First-principles data

formula; space group; system; theory; remark; result; lab value
RbSr2AsBr2; P-6m2, hexagonal; -; PBEsol; -; bulk elastic modulus 25 GPa; -
MgZnPt6O8; Pm-3; -; MACE-MPA-0 (machine-learned potential); -; volume per atom 12 Å3/atom; -
PdPtCo2O4; C2/m, monoclinic; -1.5% biaxial strain in the (100) plane; PBEsol; -; volume per atom 10 Å3/atom; -
ReSTe; -; two-dimensional crystal, on the lattice of NbSTe; RPBE; -; electronic DOS in a window of about ±0.2 eV centered on the Fermi energy 0.754 states/eV per atom; -
VSnSe3S; -; two-dimensional crystal, +1.6% biaxial strain in its plane; PBE; -; computed E_gap 0.0 eV; -
K6MnCl8; Fm-3m; -; PBE; -; "D_calc 1.952 g/cm3; avg. NN distance r_NN 2.879 angstrom; a 12.49 angstrom; average distance from the K site to its 6 nearest neighbors 3.153 angstrom"; -
LiBiTe2; R-3m, rhombohedral; -; PW91; -; "orientationally averaged effective hole mass (harmonic average) 0.795 m₀; elastic tensor component C11 63.96 GPa"; -
KTlCl2; P-3m1, trigonal; on the lattice of KTlBr2; PBEsol; without LO-TO splitting; ω_max(Γ) 131 1/cm; -
ordered Rb0.5Na0.5HO; Pm, monoclinic; -1% uniaxial strain along [001]; PBEsol; -; "a 4.217 angstrom; unit cell dimension b 4.014 angstrom; unit-cell edge length c 5.855 angstrom; D_calc 2.533 g/cm3; avg. NN distance r_NN 1.480 angstrom; shortest Rb–neighbor distance in the first coordination shell 2.790 angstrom"; -
Au4CuIn2Sn; Pmm2, orthorhombic; at 12 GPa; PBEsol; -; volume per atom 17 Å3/atom; -
HfGeSi4N8; Pm, monoclinic; -; PBEsol; -; E_form -1.0 eV per atom; -
ordered WS1.5Se0.5; P3m1, trigonal; +3% uniaxial strain along [11-20], other dimensions held; LDA; -; "energy difference ΔE with respect to the unstrained lattice 11.44 meV per atom; axial stress under uniaxial loading (tensile positive) 6.619 GPa"; -
LaGdO3; P3m1, trigonal; +2% biaxial strain in the (0001) plane; LDA; -; largest on-site spin moment 6.984 μB; -
AlGa3O6; Cm; -; PBE0@PBE; -; computed E_gap 5.2 eV; Al0.5Ga1.5O3 (alloy, monoclinic beta, C2/m): band gap = 5.15 eV (film, XPS energy loss onset)
Fe3Pt4Ni5; Pmmm, orthorhombic; -1.2% uniaxial strain along [001]; r2SCAN; -; net magnetization 1.3 μ_B/atom; -
α-CdSO4; -; -; PBE; doubtful; orientationally averaged effective hole mass (harmonic average) 6.798 m₀; -
RuNiAl2; P4/mmm, tetragonal; -0.8% biaxial strain in the (001) plane; LAK; -; volume per atom 13 Å3/atom; -
Hg7SeSTe5; Cm, monoclinic; -; SCAN; doubtful: it includes the strain energy of another functional's geometry; E_form -0.2 eV per atom; -
cubic perovskite CsGeCl3; -; -; GW (G0W0@PBE); -; computed E_gap 1.5 eV; -
2H-AlP; -; +1.12% shear strain between [11-20] and [0001]; MACE-MPA-0 (machine-learned potential); -; "energy difference ΔE with respect to the unstrained lattice 0.297 meV per atom; shearing stress (τ) 0.408 GPa"; -
1T-RhTe2; P-3m1; -; rev-vdW-DF2; -; "electronic DOS in a window of about ±0.2 eV centered on the Fermi energy 0.553 states/eV per atom; mean Fermi velocity ⟨v_F⟩ 6.273 10⁵ m/s; direction-averaged ω_p 5.328 eV; free-carrier plasma energy in the ab plane 5.785 eV; ħω_p,c 4.270 eV; bulk resistivity × MFP, directional mean 12.50 10⁻¹⁶ Ω m²"; -
ordered Cd0.5Hg0.5S; P-4m2, tetragonal; +2.25% shear strain between [110] and [001]; PBEsol; -; "energy difference ΔE with respect to the unstrained lattice 0.990 meV per atom; shearing stress (τ) 0.564 GPa"; -
WAl5; P6_322, hexagonal; -; PBE; -; E_form -0.2 eV per atom; -
hexagonal BN; -; +0.5% biaxial strain in the (0001) plane; LDA; -; computed smallest direct gap 3.426 eV; BN (hexagonal (layered), P63/mmc): smallest direct gap = 6.42 eV (film, 300 K, photocurrent excitation spectroscopy)